{"formula": "MgCNi3", "sg": "Pm-3m", "case": "+1.6% uniaxial strain along [001]", "xc": "MACE-MPA-0 (machine-learned potential)", "energy relative to the unstrained cell [meV/atom]": 2.194, "uniaxial stress, positive in tension [GPa]": 3.875}
{"formula": "Cu2 La1 Si1", "sg": "R-3m", "xc": "DFT-PBEsol", "remark": "doubtful", "lattice constant c [Å]": 15.07}
{"formula": "ordered Sn0.5Ge0.5S0.25Se0.75", "case": "two-dimensional crystal, biaxially strained in plane by -0.5%", "xc": "rev-vdW-DF2", "energy relative to the unstrained cell [meV/atom]": 0.431, "mean in-plane stress, positive in tension [N/m]": -0.496}
{"formula": "Ni2NH", "sg": "P-4m2", "xc": "DFT-PBEsol", "energy of formation [eV per atom]": 0.10}
{"formula": "Ag2GaAlS4", "sg": "I-4", "case": "+2.4% biaxial strain in the (001) plane", "xc": "DFT-r2SCAN", "calculated smallest direct gap [eV]": 1.968}
{"formula": "ordered WS0.5Se1.5", "sg": "P3m1", "case": "biaxially strained by -3.6% in the (0001) plane, cell otherwise fixed", "xc": "rev-vdW-DF2", "energy relative to the unstrained cell [meV/atom]": 43.61, "mean in-plane stress, positive in tension [GPa]": -10.41}
{"formula": "antifluorite Rb2Se", "sg": "Fm-3m", "xc": "DFT-PBEsol", "calculated smallest direct gap [eV]": 2.171}
{"formula": "Te1 Zn1", "xc": "PET-MAD-S 1.6 (machine-learned potential)", "longitudinal speed of sound in a polycrystal [km/s]": 3.753, "transverse speed of sound in a polycrystal [km/s]": 2.067, "elastic Debye temperature [K]": 224.4, "experimental value": "longitudinal speed of sound 3.8 km/s (298 K), Debye temperature 223 K (zincblende, from elastic constants, low-temperature limit)"}
{"formula": "α-Si3N4", "case": "-1.6% (10-10) biaxial strain", "xc": "HSE06@PBE", "calculated smallest direct gap [eV]": 5.988, "experimental value": "unstrained Si3N4 (P31c): optical gap 5.6 eV (powder, diffuse reflectance edge)"}
{"formula": "MgZnNBr", "sg": "R3m", "case": "at 0.5 GPa", "xc": "PBE+D3(BJ)", "volume [Å³ per atom]": 14.7}
{"formula": "C3 Si2 Ta1", "sg": "P3m1", "case": "-1.6% (0001) biaxial strain", "xc": "DFT-r2SCAN", "strain normal to the (0001) plane [%]": 0.750}
{"formula": "Al2 La1 O6 Y1", "sg": "I-42m", "case": "biaxially strained by -1.5% in the (001) plane, cell otherwise fixed", "xc": "SevenNet-0 (machine-learned potential)", "energy relative to the unstrained cell [meV/atom]": 6.326, "mean in-plane stress, positive in tension [GPa]": -6.533}
{"formula": "ordered Ta0.5Nb0.5SbO5", "sg": "Pm", "xc": "DFT-PBEsol", "energy of formation [eV per atom]": -2.01}
{"formula": "β-Mg3As2", "case": "+1% (10-10) biaxial strain", "xc": "HSE06@PBE", "calculated smallest direct gap [eV]": 1.641, "experimental value": "unstrained Mg3As2 (cubic, Ia-3): band gap 2.6 eV"}
{"formula": "S1 Se5 Ta3", "case": "two-dimensional crystal", "xc": "PET-OMat-S (machine-learned potential)", "energy of formation [eV per atom]": -0.86}
{"formula": "Ca1 Hf2 O6 Pb1", "sg": "P4/mmm", "xc": "DFT-PBEsol", "energy of formation [eV per atom]": -2.94}
{"formula": "rhombohedral Sb", "sg": "R-3m", "case": "at 6 GPa", "xc": "DFT-PBE", "remark": "without LO-TO splitting", "top optical phonon [cm⁻¹]": 123, "experimental value": "Sb (R-3m): highest zone-centre phonon 150 cm⁻¹ (at room temperature, by Raman spectroscopy, on crystalline antimony of 99.999% purity)"}
{"formula": "SiGe", "sg": "P3m1", "case": "+3% biaxial strain in the (0001) plane", "xc": "GFN1-xTB (tight binding)", "lowest optical phonon at the zone centre (negative if imaginary) [cm⁻¹]": 50.65}
{"formula": "NiAs-type PtSb", "case": "+1% (11-20) biaxial strain", "xc": "LDA (VWN)", "calculated band gap [eV]": 0.00, "experimental value": "unstrained PtSb (B8_1, P63/mmc): band gap 0 eV (a metal, no gap)"}
{"formula": "Ag2 Cr2 Mn1 O7", "sg": "P-42_1m", "xc": "PBE+U", "lattice constant a [Å]": 8.468, "lattice constant c [Å]": 5.191}
{"formula": "ordered AlP0.5As0.5", "sg": "R3m", "case": "lattice parameters set to Ga2PAs values", "xc": "DFT-PBE", "remark": "without LO-TO splitting", "top optical phonon [cm⁻¹]": 406}
{"formula": "SiO2", "sg": "P6222", "case": "+1.5% uniaxial strain along [1-100]", "xc": "AM05", "volume [Å³ per atom]": 14.0, "experimental value": "unstrained SiO2 (P6222): volume 13.23 Å³/atom (diffraction)"}
{"formula": "La1 Ni2 Si2", "sg": "I4/mmm", "xc": "MACE-MPA-0 (machine-learned potential)", "energy of formation [eV per atom]": -0.79}
{"formula": "Nb1 O8 Ta2 W1", "sg": "Imm2", "case": "+1.6% (001) biaxial strain", "xc": "DFT-PBEsol", "remark": "doubtful", "shortest distance from O to its first shell of neighbours [Å]": 1.987}